tetragonal Bi1 Ga1 Hf2 Pd2 (space group P-4m2, #115) was studied in PBEsol (remark: without LO-TO splitting), where its ω_max(Γ) equals 193 1/cm.

γ-ZrH (space group P42/mmc) was studied in r2SCAN (remark: without LO-TO splitting), where its ω_max(Γ) equals 1320 1/cm.

C40 chromium disilicide (space group P6_222, #180) was studied in SevenNet-l3i5 (machine-learned potential) (remark: without LO-TO splitting), where its ω_max(Γ) equals 391 1/cm. In experiments on it, the highest zone-centre phonon is 456 cm⁻¹ (the highest Raman-active mode, at 295 K, by Raman spectroscopy, on a single crystal).

Within MEAM (force field), Ti7Ni (space group I4/mmm) (remark: doubtful: it relaxed to a cell whose proportions differ from the given one's by over 8%; without LO-TO splitting) is found to have an ω_max(Γ) of 942 1/cm.

Within optPBE-vdW, trigonal La1 O6 Ru1 Sb1 (space group P312, #149) (remark: without LO-TO splitting) is found to have an ω_max(Γ) of 645 1/cm.

Within PBEsol, cubic KNiCl3 (potassium nickel trichloride) (space group Pm-3m, #221) (remark: not the ground state; doubtful; without LO-TO splitting) is found to have an ω_max(Γ) of 271 1/cm.

orthorhombic Fr8 Sn1 Te8 Zr1 (space group Amm2, #38) was studied in PET-MAD-S 1.6 (machine-learned potential) (remark: without LO-TO splitting), where its ω_max(Γ) equals 233 1/cm.

CuIn5S4Se4 (space group P-42m) was studied in PBEsol (remark: without LO-TO splitting), where its ω_max(Γ) equals 346 1/cm.

monoclinic Ba4 P1 Rh1 (space group C2/m, #12) was studied in MACE-MPA-0 (machine-learned potential) (remark: without LO-TO splitting), where its ω_max(Γ) equals 204 1/cm.

tetragonal CO2 (carbon dioxide) (space group P4_2/mnm, #136) (at 0.5 GPa) was studied in r²SCAN+D3(BJ) (remark: without LO-TO splitting), where its ω_max(Γ) equals 2372 1/cm. Measurements on CO2 (alpha-CO2 (cubic), Pa-3) find a highest zone-centre phonon of 2344 cm⁻¹ (film, 65 K, infrared transmission spectroscopy).

Within MACE-MPA-0 (machine-learned potential), tetragonal ordered W1.5Mo1.5Ni (space group P4mm, #99) (remark: without LO-TO splitting) is found to have an ω_max(Γ) of 191 1/cm.

Within PET-OMat-S (machine-learned potential), tetragonal Au1 Pd5 (space group P4/mmm, #123) (remark: without LO-TO splitting) is found to have an ω_max(Γ) of 200 1/cm.

Within PET-OMAD-S (machine-learned potential), hexagonal Mg1 Mo1 N2 (space group P6_3mc, #186) (remark: without LO-TO splitting) is found to have an ω_max(Γ) of 819 1/cm.

Within PBEsol, cubic Ba2 Bi1 O6 Sc1 (space group Fm-3m, #225) (remark: without LO-TO splitting) is found to have an ω_max(Γ) of 710 1/cm.

Within PET-OMat-S (machine-learned potential), Ca2MgAg4Ga3 (space group P-4m2) (remark: doubtful: it relaxed to a cell whose proportions differ from the given one's by over 8%; without LO-TO splitting) is found to have an ω_max(Γ) of 217 1/cm.

orthorhombic Al1 N4 Sc2 Y1 (space group Pmmm, #47) was studied in optB88-vdW (remark: without LO-TO splitting), where its ω_max(Γ) equals 628 1/cm.